First-principles data

DFT-HSE06 run on InGa4N5 (R3m) finished: theoretical band gap = 1.84 eV; vs lab value: InGa4N5 (alloy, P63mc): band gap 2.66 eV (film, 45 nm, band-edge photoluminescence peak)
DFT-PBEsol run on trigonal AlRbAsH (P3m1) finished: lowest optical phonon at the zone centre (negative if imaginary) = 82.78 cm⁻¹, mean electronic relative permittivity = 6.347, long-wavelength refractive index (mean over directions) = 2.519
PET-OMat-S (machine-learned potential) run on Mo4Si2CN (P-3m1) finished: lowest optical phonon at the zone centre (negative if imaginary) = 62.85 cm⁻¹
DFT-HSE06 run on rhombohedral Cu2RuCa (R3m) finished: theoretical band gap = 0.00 eV
DFT (LDA) run on cubic Mo (Im-3m), +1.6% biaxial strain parallel to (111) finished: density of states within about 0.2 eV of the Fermi level = 0.630 states/eV per atom, mean Fermi velocity = 7.999 10⁵ m/s, Drude plasma energy (mean over directions) = 8.886 eV, Drude plasma energy (in the basal plane) = 8.889 eV, Drude plasma energy (along c) = 8.879 eV, resistivity times mean free path, ρλ (mean over directions) = 5.782 10⁻¹⁶ Ω m²; vs lab value: Mo (Im-3m): product of resistivity and mean free path 6.2 10⁻¹⁶ Ω m² (film, 295 K, by Fuchs' model, Fuchs-Sondheimer fit of resistivity against thickness); unstrained Mo (Im-3m): plasma energy 7.2 eV (295 K, Drude fit), plasma energy 7.5 eV
DFT-r2SCAN run on Sc2CrAuC (P4/mmm), at 4 GPa finished: magnetic moment = 0.48 μB per atom
DFT-HSE06 run on cubic V3Si, [110] axis strained uniaxially by -3% finished: theoretical band gap = 0.00 eV; vs lab value: unstrained V3Si (Pm-3n): band gap 0 eV (a metal, no gap)
DFT-PBEsol run on tetragonal ordered BaS0.25Se0.75 (P4/mmm) finished: bulk modulus = 42 GPa
DFT-PBEsol run on trigonal TaMg2O3 (P-3m1) finished: bulk modulus = 204 GPa
rVV10 run on tetragonal WO3 (P-42_1m), -2.25% biaxial strain parallel to (100) finished: volume = 13.9 Å³ per atom; vs lab value: unstrained WO3 (P21/c): volume 13.22 Å³/atom (diffraction)
DFT-PBEsol run on orthorhombic Sn2CdPb3Te6 (Amm2) (remark: without LO-TO splitting) finished: highest zone-center phonon = 111 cm⁻¹
DFT-r2SCAN run on TiGe (P-6m2) finished: density of states within about 0.2 eV of the Fermi level = 0.448 states/eV per atom, spin polarisation near the Fermi level = 78.96 %, largest spin moment on one atom = 1.042 μB